DFT results

Task: estimate the HSE06 result for neutral antisite Rh on the Nb sublattice in ZnRh2Nb in I4/mmm (32-atom cell).
Answer: N(E) within ~0.4 eV of EF 0.303 states/eV per atom

Task: estimate the r²SCAN result for NiBaO2 in P3121.
Answer: volume 16.4 Å3/atom
Experiment gives NiBaO2 (Cmcm) a volume of 15.58 Å³/atom (diffraction).

Q: What does r²SCAN give for a Cd atom occupying an Al lattice site in AlGaS2Se in Cm (1 in 6)?
A: The substitution energy E_sub is 2.12 eV.

Q: What does HSE06 give for the (010) HgCdMg2Se4 surface in Cm (8.6 Å film)?
A: The electron affinity (EA) is 3.91 eV.